Simulation summary

r2SCAN+D3(BJ) predicts that tetragonal SNF in P$\bar{4}$2$_1$c, no. 114 (pressurized to 4 GPa) has an a-axis length of 8.736 Å, a c-axis length of 3.906 Å, a mass density of 2.899 g cm⁻³, a mean nearest-neighbour distance of 1.574 Å, a d$_{min}$(S–first shell) of 1.545 Å and a largest S–ligand distance in the first coordination shell of 1.645 Å. Experiment gives SNF (tetragonal, P-421c) at ambient pressure a density of 2.326 g/cm³ (293 K). Experiment gives SNF (P-421c) at ambient pressure a = 9.193, c = 4.299 Å (structure refinement).

DFT (PBEsol) gives cubic antiperovskite Ca$_3$GeO in Pm$\bar{3}$m, no. 221 (uniaxially strained by +0.75% along [001]) a strain energy of 0.335 meV atom⁻¹ and a uniaxial stress σ (positive in tension) of 0.790 GPa.

PET-OMat-S (machine-learned potential) predicts that TiNi4Al5 in P4/mmm has a softest optical mode frequency at q = 0 (negative if unstable) of 91.82 1/cm.

TASK gives CuCd2AlS4 in I-4 a calculated minimum direct energy gap of 2.053 eV.

r2SCAN meta-GGA gives Sc5Y3N8 in P4mm a hole effective mass (harmonic mean over directions) of 0.458 m₀.

BEEF-vdW gives cubic Nb$_3$Pd in Pm$\bar{3}$n, no. 223 a DOS within ~0.2 eV of E$_F$ of 1.299 states/eV per atom, a Voigt–Reuss–Hill shear modulus of 69.68 GPa, a Hill-averaged Young's modulus of 185.3 GPa, a C11 of 334.7 GPa, a C12 of 104.4 GPa and a C44 of 49.18 GPa.

DFT (PBEsol) gives Li2ThBr2I4 in C2/m, #12 an average volume per atom of 40 Å3/atom.

r2SCAN meta-GGA predicts that orthorhombic Ir$_3$Ru in Imm2, no. 44 has a mass density of 20.02 g cm⁻³, a mean nearest-neighbour distance of 2.686 Å, an a-axis length of 2.726 Å, a b of 8.735 Å, a c-axis length of 4.722 Å and a mean interatomic distance between ruthenium and its 12 nearest neighbouring atoms of 2.708 Å.

HSE06 hybrid DFT gives monoclinic CdAlSiN$_3$ in P2$_1$, no. 4 (+3% biaxial strain parallel to (100)) an a-axis length of 5.527 Å, a b of 5.201 Å, a c-axis length of 5.526 Å, a mass density of 4.934 g cm⁻³, a mean nearest-neighbour distance of 1.861 Å and a d$_{min}$(Al–first shell) of 1.885 Å.

DFT (PBEsol) predicts that monoclinic PdTe$_5$ in P2/m, no. 10 (sheared by +5.4% between the [100] and [010] axes) (remark: without LO-TO splitting) has a highest Γ-point phonon frequency of 179 1/cm.

HSE06 hybrid DFT predicts that Pt5Pb in Cmmm has a calculated energy gap of 0.0 eV.

PBEsol+DMFT predicts that Na3VS2Se2 in Fmm2 has a largest screened d-shell local moment in the paramagnetic phase of 0.000 Bohr magnetons and a max. d-shell μ$_{inst}$ of 1.703 Bohr magnetons.